Simulation summary

Calculations on hexagonal SrAgIn [P-62m, #189] with r²SCAN+SOC yield an average volume per atom of 27.1 Å3/atom.
Calculations on tetragonal DyCuNiGe2 [I-4m2, #119] with PBEsol yield an average volume per atom of 16.0 Å3/atom.
Calculations on tetragonal SrMg2InGe [I4mm, #107] (at p = 4.5 GPa) with PBEsol yield an average volume per atom of 23.0 Å3/atom.
Calculations on monoclinic YLuGe2O7 [C2, #5] with PBEsol yield an average volume per atom of 13.8 Å3/atom.
In the lab, unstrained La6UO12 (R-3) shows a volume of 16.62 Å³/atom (diffraction). With PET-MAD-S 1.6+D3(BJ) (machine-learned potential), we obtain for rhombohedral La6UO12 [R-3, #148] (+1.5% biaxial strain parallel to (0001)) an average volume per atom of 16.6 Å3/atom.
Experimentally, unstrained NpCo2 (Fd-3m) has a volume of 14.56 Å³/atom (diffraction). Calculations on cubic NpCo2 [Fd-3m, #227] (+2.25% biaxial strain parallel to (001)) with LDA yield an average volume per atom of 12.8 Å3/atom.
With PBEsol, we obtain for hexagonal Sc5Al [P-62m, #189] an average volume per atom of 22.0 Å3/atom.
With r²SCAN+SOC, we obtain for trigonal Fr3HI2 [P-3m1, #164] an average volume per atom of 52.4 Å3/atom.